| Crystal | Symmetry | Case | Functional | Volume [Å³/atom] | experiment |
|---|---|---|---|---|---|
| Cu3TaS3Te | R3m | -1% uniaxial strain along [1-100] | r2SCAN meta-GGA | 21.9 | - |
| SbSeO | I4/mmm | - | r2SCAN meta-GGA | 19.2 | - |
| CdCl6Ge | R-3, rhombohedral | - | r2SCAN meta-GGA | 23.2 | - |
| CsH2O8P2Sc | P21/c, monoclinic | +3% [100] uniaxial strain | DFT (PBEsol) | 12.9 | unstrained CsH2O8P2Sc (P21/c): volume 12.88 Å³/atom (295 K, diffraction) |
| C4Pb7Si | P3m1, trigonal | under 4 GPa pressure | rVV10 | 23.3 | - |
| ZnTe (zinc telluride) | P63/mmc, hexagonal | - | DFT (PBEsol) | 22.7 | ZnTe (F-43m): volume 28.22 Å³/atom (diffraction) |
| 1T-niobium(IV) selenide | - | -1.2% [1-100] uniaxial strain | rVV10 | 22.5 | unstrained NbSe2 (P-6m2): volume 22.24 Å³/atom (diffraction) |
| Ca2MnSe3 | Cmcm | no spin | DFT (PBEsol) | 22.5 | - |
| MgCu2SiSe4 | Pmn21 | +1% uniaxial strain along [010] | DFT (PBEsol) | 21.7 | unstrained MgCu2SiSe4 (Pmn21): volume 21.98 Å³/atom (293 K, diffraction) |
| NaTiS2 (sodium titanium disulfide) | P-3m1, trigonal | under 15 GPa pressure | revTPSS | 15.3 | NaTiS2 (R-3m) at ambient pressure: volume 17.87 Å³/atom (diffraction) |
| Ti | R-3m | +1.6% uniaxial strain along [1-100] | r2SCAN meta-GGA | 17.5 | unstrained Ti (P63/mmc): volume 17.66 Å³/atom (diffraction) |
| AuHf3N | Pm-3m, cubic | -2% (110) biaxial strain | r2SCAN+D3(BJ)-ATM | 16.4 | - |
| BaAg2As2 | I4/mmm | +0.8% uniaxial strain along [001] | PET-MAD-S 1.6 (machine-learned potential) | 23.5 | unstrained BaAg2As2 (I4/mmm): volume 23.02 Å³/atom (295 K, diffraction) |
| C4H12I4N2 | P-1, triclinic | - | r2SCAN+rVV10 | 14.1 | volume 14.74 Å³/atom (295 K, diffraction) |
| Ni5Ru3 | Cmmm, orthorhombic | - | r2SCAN meta-GGA | 11.7 | - |
| La3RuSn | Pm-3m | at 4 GPa | HSE06 hybrid DFT | 30.1 | - |
| CrSSe | P3m1, trigonal | - | SCAN+rVV10 | 18.9 | - |
| Hf2RuPdP2 | Fdd2 | - | HSE06 hybrid DFT | 17.4 | - |
| BaCaMnO4 | I4mm, tetragonal | +1% [001] uniaxial strain | DFT (PBEsol) | 13.0 | - |
| AlBZr2 | R-3m, rhombohedral | - | r2SCAN+rVV10 | 18.2 | - |
| K3NbSe2Te2 | Fmm2 | - | PET-OMat-S (machine-learned potential) | 37.8 | - |
| Bi2S3Te3Y2 | Pm, monoclinic | - | HSE06+D3 | 30.2 | - |
| Ag2MgSeSiTe3 | Cm, monoclinic | - | PET-MAD-S 1.6+D3(BJ) (machine-learned potential) | 29.0 | - |
| CaMn2P2 | I4/mmm | spins alternating (100) planes | DFT (PBEsol) | 14.3 | - |
| HNbSSe | R3m, rhombohedral | - | r2SCAN+D3(BJ) | 15.8 | - |
| ZrGeO4 | P4/nbm | -1% biaxial strain in the (001) plane | HSE06 hybrid DFT | 10.1 | unstrained ZrGeO4 (I41/a): volume 10.41 Å³/atom (diffraction) |
| rutile niobium(IV) oxide | - | - | DFT-LDA | 11.5 | NbO2 (I41/a): volume 11.72 Å³/atom (diffraction) |
| AlAu10GaSr2 | P-4m2, tetragonal | -3% [001] uniaxial strain | DFT (PBEsol) | 19.0 | - |
| S3SeWZr | Pm, monoclinic | +3% [001] uniaxial strain | r2SCAN+rVV10 | 21.0 | - |
| C5H5ClIAs | P21/m | - | r2SCAN+D3(BJ) | 16.7 | - |
| SrLu2HfO6 | R-3 | - | HSE06 hybrid DFT | 15.0 | - |
| Ni3Al5 | C2/m | +1.5% biaxial strain in the (001) plane | EAM (force field) | 13.1 | - |